When the GaSb (1 0 0) surface (I-4m2) (8.3 Å film) is calculated with r2SCAN, the vacuum work function is 4.58 eV. In experiments on GaSb (F-43m), the work function is 4 eV (single crystal, (100) face, p-type).

We ran HSE06@PBE on NaLiCO3 (C2/m) and found that its calculated energy band gap is 6.00 eV.

We ran PBE+U on Mg substituting for Li (site 1 of 2) in Li2TaNbO6 (R3) (1 in 8) (remark: doubtful) and found that its total spin moment per cell is 0.008 Bohr magnetons and its maximum local spin moment is 0.002 Bohr magnetons.

We ran PBEsol on the TiTaSi4 (0 1 0) surface (Amm2) (5.3 Å film) and found that its γ_surf is 2.15 J m-2.

When the point defect Sb_Sn (site 1 of 3) in Au2CuSn3 (P-3m1) (5.56% Sb) is calculated with PBE, the density of states within about 0.4 eV of the Fermi energy is 0.366 states/eV per atom.

When the (110) surface of Cs2SiF6 (Fm-3m) (6.3 Å film) is calculated with r2SCAN+rVV10, the calculated energy band gap is 7.41 eV.

When Si3Ge5 (P-43m) is calculated with PBEsol, the density is 4.298 g/cm^3, the ⟨dNN⟩ is 2.408 Å, the a-axis lattice constant is 5.571 Å, the mean bond length at the Ge site for 4-fold coordination is 2.418 Å and the mean bond length at the Si site for 4-fold coordination is 2.403 Å.

We ran AM05 on the PtPdGe2 (0 1 0) surface (Pmc21) (18.5 Å film) (remark: doubtful: it includes the strain energy of another functional's geometry) and found that its γ_surf is 1.90 J m-2.

When WMoTe4 (Pmn21) is calculated with LDA, the density of states within about 0.4 eV of the Fermi energy is 0.338 states/eV per atom.

When the point defect P_S (site 2 of 5) in Hg2Zn3S5 (Cm) (1 in 15) is calculated with r2SCAN, the a-axis lattice constant is 6.790 Å, the length of lattice vector b is 3.920 Å, the c-axis length is 16.64 Å, the average distance from the impurity site to the 4 nearest atoms is 2.322 Å and the atomic volume change ΔΩ/Ω0 is -0.144 %.

When a vanadium dopant on a Mo site in TiMoCoAl5 (P4/mmm) (1 in 4) is calculated with PBE, the density of states within about 0.4 eV of the Fermi energy is 0.776 states/eV per atom.

We ran PBE on the point defect V_As^{×} in In2PAs (P-4m2) (32-atom cell, from the pure elements) (remark: doubtful: it includes the strain energy of another functional's geometry) and found that its ΔEf is 1.56 eV.

We ran SevenNet-l3i5+D3(BJ) (machine-learned potential) on a sheet of monoclinic GeAs (C2/m) (1 layer) and found that its energy of cleavage is 0.50 J m-2.

We ran PBE+D3(BJ) on a sheet of SbNbN2Cl2 (R3m) (2 layers) (remark: doubtful) and found that its vacuum work function is 6.18 eV.

We ran PET-OMat-S (machine-learned potential) on AuAlAsBr (Cc) and found that its cell volume per atom is 30.4 Å³ per atom.

When the (110) surface of ScAlN2 (P4/mmm) (8.7 Å film) is calculated with PBE, the electron affinity χ is 2.25 eV.

When Si3C5 (P-43m) is calculated with GFN1-xTB (tight binding), the cell volume per atom is 9.7 Å³ per atom.

When Pb3SnO4 (Pm) is calculated with LDA (remark: doubtful: it includes the strain energy of another functional's geometry), the formation energy per atom is -1.39 eV/atom.

We ran PBEsol on the point defect V_In^{×} (site 1 of 4) in In4Ga3AlN8 (Cm) (32-atom cell, from the pure elements) and found that its ΔEf is 6.35 eV.

When the (11-20) surface of FeNiAs4 (R-3m) (4.1 Å film) is calculated with PET-OMat-S (machine-learned potential), the γ_surf is 0.50 J m-2.

When the (010) surface of 2-MnP4 (P-1) (10.8 Å film) is calculated with PBE+U (remark: doubtful: it includes the strain energy of another functional's geometry), the γ_surf is 0.98 J m-2.

When the PtNiGeSi (0 1 0) surface (Pmc21) (6.0 Å film) is calculated with PBE, the γ_surf is 1.61 J m-2.

We ran vdW-DF-cx on the TiRh (11-20) surface (R-3m) (8.8 Å film) and found that its vacuum work function is 4.02 eV.

When the (010) surface of TiAl2N3 (Pmmn) (8.2 Å film) is calculated with PBEsol, the γ_surf is 1.56 J m-2.

When the HgZn4S5 (11-20) surface (R3m) (7.7 Å film) is calculated with PBEsol, the calculated min. direct gap is 1.810 eV.

When a thin (001)-oriented layer of Ag2In5 (about 7 Å thick ({210} on the underlying cubic axes), with Au for the outermost In) is calculated with PBE, the calculated energy band gap is 0.00 eV.

We ran PBE+D3 on Mg2Zn3CdO6 (Cm) and found that its cell volume per atom is 12.8 Å³ per atom.

We ran PBEsol on the point defect In_Mg (site 2 of 2) in Mg3B2O6 (Pnnm) (1 in 12) and found that its substitutional energy is 5.25 eV.

When CdSc2Se4 (P-42m) is calculated with PBE, the formation energy per atom is -1.19 eV/atom.

We ran PBE+D3(BJ) on a two-dimensional structure of HfTaSe4 (C2/m) (4 layers) and found that its density of states within about 0.2 eV of the Fermi energy is 0.375 states/eV per atom.

We ran PBE on brizziite (NaSbO3) and found that its cell volume per atom is 13.6 Å³ per atom. As measured, it has a volume of 12.92 Å³/atom (diffraction).

We ran PET-OMat-S (machine-learned potential) on Mg2Hg2ZnTe5 (Cm) and found that its compression modulus is 35 GPa.